Computed values

PBEsol+D3 predicts that a (100)-oriented surface of tetragonal In$_3$P$_2$As (I$\bar{4}$m2) (8.5 Å slab) has an electron affinity of 4.0 eV. PBEsol gives a (11$\bar{2}$0)-oriented surface of rhombohedral CrAgSe$_2$ (R3m) (7.5 Å slab) a work function of 5.0 eV. PET-OMAD-S (machine-learned potential) gives monoclinic Nb$_2$TaTi$_3$C$_6$ (P2/m) an energy of formation of -0.8 eV per atom. GFN1-xTB (tight binding) predicts that monoclinic PbSnSi$_4$Ge$_6$ (C2) has a volume of 25 Å³ per atom. PBEsol gives a (11$\bar{2}$0)-oriented surface of trigonal CuYTe$_2$ (P3m1) (6.4 Å slab) a surface energy of 0.6 J/m². LDA gives a (11$\bar{2}$0)-oriented surface of rhombohedral CrNaSe$_2$ (R$\bar{3}$m) (5.5 Å slab) a work function of 4.1 eV. LDA gives AgCu5Sn2 (Pmm2) a density of states within about 0.4 eV of the Fermi level of 0.263 states/eV per atom. PBEsol predicts that a neutral Tl vacancy in YbTlSSe (R3m) (28-atom cell) has a mean outward shift of the defect site's first shell of neighbours of 0.039 Å and a largest shift of a host atom of 0.087 Å. PBEsol predicts that Fe substituting for Cr in Li2CrF6 (P42/mnm) (1 in 4) has a calculated widest gap near the Fermi level of 1.590 eV and a calculated gap between filled and empty levels of 0.000 eV. PBEsol predicts that a gold-on-copper substitution (8-fold site) in CaCu5-type Cu$_5$La (P6/mmm) (6.67% Au substitution) has a density of states within about 0.4 eV of the Fermi level of 0.603 states/eV per atom. PET-OMAD-S (machine-learned potential) gives a lutetium-on-strontium substitution in orthorhombic Cu$_2$SrO$_3$ (Pmmn) (substitution level 1/8) a substitution energy of 0.2 eV. PBE gives cubic GaAl$_3$Sb$_4$ (P$\bar{4}$3m) a shear modulus (Hill average) of 29.26 GPa, a Young's modulus (Hill average) of 73.24 GPa, an energy of mixing from GaSb and AlSb in the F-43m structure of 2.235 meV/atom, a Poisson's ratio (Hill average) of 0.251, a Vickers hardness (empirical estimate) of 4.419 GPa and a longitudinal speed of sound in a polycrystal of 4.470 km/s. PBE gives cubic ZnTe a calculated band gap of 1.3 eV. Experiment gives ZnTe (F-43m) a band gap of 2.25 eV (zinc blende). PET-OMAD-S (machine-learned potential) gives a (100)-oriented surface of tetragonal LaSbTe (P4/nmm) (6.5 Å slab) a surface energy of 0.8 J/m². Stillinger-Weber (force field) predicts that a sheet of Mo2WS3Se3 (remark: doubtful: the cell and its end members may not have kept one structure) has an energy of mixing from WSSe and MoSSe as such sheets of 0.045 meV/atom. LDA gives a substitutional tin impurity in c-Si (substitution level 1/54) (remark: doubtful: it includes the strain energy of another functional's geometry) a substitution energy of 0.6 eV. PBEsol gives YSc3In2N6 (C2/m) a calculated band gap of 0.7 eV. MACE-MPA-0 (machine-learned potential) gives a neutral S vacancy in a sheet of In2SeS (36-atom cell, from the pure elements) a defect formation energy of 2.4 eV. BLYP gives the neutral indium self-interstitial in rhombohedral In$_2$PAs (R3m) (32-atom host supercell, chemical potentials taken from the elemental phases) (remark: doubtful: it includes the strain energy of another functional's geometry) a defect formation energy of 4.4 eV. vdW-DF predicts that the (001) surface of FeCoNi (P2/m) (12.2 Å film) has a net moment of 1.7 μB per atom. PBE gives orthorhombic VTi$_2$ZrHfN$_5$ (Imm2) a net moment of 0.1 μB per atom. SCAN predicts that a (010)-oriented surface of orthorhombic Ga$_3$P$_2$As (Imm2) (17.8 Å slab) (remark: doubtful: it includes the strain energy of another functional's geometry) has a surface energy of 0.9 J/m². vdW-DF-C09 predicts that a (010)-oriented surface of rhombohedral Al$_3$Ag (R$\bar{3}$m) (8.7 Å slab) has a work function of 3.9 eV. MACE-MPA-0 (machine-learned potential) predicts that cuprite-type Ag$_2$O has a volume of 19 Å³ per atom. In experiments on it, the volume is 17.98 Å³/atom (diffraction). LDA gives neutral antisite carbon on the silicon sublattice (next to 1 C) in trigonal CSi$_3$ (P3m1) (36-atom simulation cell, C-rich chemical potentials) (remark: doubtful: it includes the strain energy of another functional's geometry) a defect formation energy of 0.6 eV. PBEsol predicts that a selenium-on-nitrogen substitution (site 5 of 5) in triclinic Zr$_3$HfN$_4$ (P$\bar{1}$) (substitution level 1/16) has a density of states within about 0.4 eV of the Fermi level of 0.329 states/eV per atom. PBE gives TiS2 (Pca21) an energy of formation of -1.1 eV per atom. As measured, TiS2 (A (low-temperature solid), P-3m1) has a formation enthalpy of -407.1 kJ/mol (298 K). LDA gives the (110) surface of ScInN2 (P4/mmm) (4.6 Å film) (remark: doubtful: the gap is so narrow that the bands may be crossed or inverted) a calculated band gap of 0.1 eV. WC predicts that a (100) film of TiSi (≈10-Å-thick layer) has a density of states within about 0.2 eV of the Fermi level of 0.567 states/eV per atom. PBEsol predicts that Al2Cu (P-3m1) has a lattice constant a of 2.843 Å and a lattice constant c of 6.159 Å. LDA predicts that a sheet of BiSbSTe$_2$ (remark: doubtful: it includes the strain energy of another functional's geometry) has an energy of formation of -0.2 eV per atom. PBEsol gives the neutral cobalt vacancy in rhombohedral PdCo (R$\bar{3}$m) (32-atom supercell) a density of states within about 0.4 eV of the Fermi level of 1.199 states/eV per atom, a spin polarisation near the Fermi level of -68.58 %, a net spin moment of the cell of 32.32 μB and a largest spin moment on one atom of 1.902 μB.